DFT results

With r²SCAN+rVV10, we obtain for CdI$_3$ (Pmmn) an average volume per atom of 42.3 Å³ per atom.
With r²SCAN+U, we obtain for cobalt pyrovanadate (P2$_1$/c) an average volume per atom of 11.7 Å³ per atom. In experiments on it, the volume is 11.71 Å³/atom (diffraction).
Calculations on InZrS$_2$ (P6$_3$/mmc) with r2SCAN meta-GGA yield an average volume per atom of 24.8 Å³ per atom.
Calculations on LiTe$_3$ (I4/mmm) with r²SCAN+rVV10 yield an average volume per atom of 29.2 Å³ per atom. In experiments on LiTe3 (P-3c1), the volume is 29.25 Å³/atom (diffraction).
Calculations on Cs$_2$AuSn$_2$ (C2/c) with r2SCAN meta-GGA yield an average volume per atom of 39.2 Å³ per atom.
Calculations on SrIrH$_7$ (P2$_1$/m) with r²SCAN+rVV10 yield an average volume per atom of 9.5 Å³ per atom.
With r2SCAN meta-GGA, we obtain for gamma-tin nitride an average volume per atom of 13.2 Å³ per atom.
With optB86b-vdW, we obtain for ZrBrCl$_4$ (C2) an average volume per atom of 32.2 Å³ per atom.
With r2SCAN meta-GGA, we obtain for CuZrN$_2$ (P6$_3$/mmc) an average volume per atom of 13.8 Å³ per atom.
With r²SCAN+D4, we obtain for hafnium diselenide (R$\bar{3}$m) an average volume per atom of 28.2 Å³ per atom.
Calculations on LiPCl$_6$ (R$\bar{3}$) with r2SCAN meta-GGA yield an average volume per atom of 21.8 Å³ per atom.
Calculations on HfIrGe (P$\bar{6}$2m) with r2SCAN meta-GGA yield an average volume per atom of 16.4 Å³ per atom.
With optB86b-vdW, we obtain for γ-indium(III) sulfide an average volume per atom of 22.9 Å³ per atom. Measurements on In2S3 (R-3c) find a volume of 21.83 Å³/atom (diffraction).
Calculations on ThIrSi (P6$_3$/mmc) with r2SCAN meta-GGA yield an average volume per atom of 20.8 Å³ per atom.
With r²SCAN+rVV10, we obtain for NaCl-type copper iodide an average volume per atom of 22.8 Å³ per atom. As measured, CuI (F-43m) has a volume of 27.74 Å³/atom (diffraction).
Calculations on RbNaNb$_2$O$_6$ (Pm) with r2SCAN meta-GGA yield an average volume per atom of 13.1 Å³ per atom.
With HSE06 hybrid DFT, we obtain for CsClF$_2$ (P6$_3$/mmc) an average volume per atom of 31.0 Å³ per atom.
With DFT (PBE), we obtain for ZrAs (Fm-3m) an average volume per atom of 20.4 Å³ per atom. In the lab, ZrAs (P63/mmc) shows a volume of 20.16 Å³/atom (diffraction).
Calculations on hydrogen iodide (P$\bar{4}$2$_1$c) with r²SCAN+rVV10 yield an average volume per atom of 28.3 Å³ per atom. Experiment gives HI (C2/c) a volume of 28.91 Å³/atom (diffraction).
With r2SCAN meta-GGA, we obtain for Y$_7$Sc$_2$Rh$_3$Cu$_3$ (R3) an average volume per atom of 22.8 Å³ per atom.
With r2SCAN meta-GGA, we obtain for Rh$_6$PbAs$_4$ (P$\bar{6}$m2) an average volume per atom of 15.8 Å³ per atom.
Calculations on Mg$_2$In$_2$Te$_5$ (P$\bar{3}$m1) with rev-vdW-DF2 yield an average volume per atom of 32.7 Å³ per atom.
Calculations on TlCrSe2 (P-3m1) with r2SCAN meta-GGA yield an average volume per atom of 23.8 Å³ per atom.
With DFT (PBEsol), we obtain for Sc$_3$SnN (Pm$\bar{3}$m) an average volume per atom of 17.1 Å³ per atom.
Calculations on LaCuGe3 (I4mm) with r2SCAN meta-GGA yield an average volume per atom of 19.7 Å³ per atom.
With r²SCAN+rVV10, we obtain for NbVO$_2$Br$_4$ (C2) an average volume per atom of 22.4 Å³ per atom.
With r²SCAN+rVV10, we obtain for CsSbSe$_4$ (C2/c) an average volume per atom of 33.5 Å³ per atom.
With r2SCAN meta-GGA, we obtain for ThIrB (P2$_1$3) an average volume per atom of 17.7 Å³ per atom.
Calculations on Hg2CdO2(SO4) (P-1) with r²SCAN+rVV10 yield an average volume per atom of 14.4 Å³ per atom. In experiments on it, the volume is 14.59 Å³/atom (diffraction).
With HSE06 hybrid DFT, we obtain for RbAlMo2O8 (P-3m1) an average volume per atom of 17.2 Å³ per atom.
With r2SCAN meta-GGA, we obtain for BaRhIrP$_2$ (P3$_1$21) an average volume per atom of 19.7 Å³ per atom.
With DFT (PBEsol), we obtain for Hf$_3$Ir (I$\bar{4}$2m) an average volume per atom of 19.6 Å³ per atom.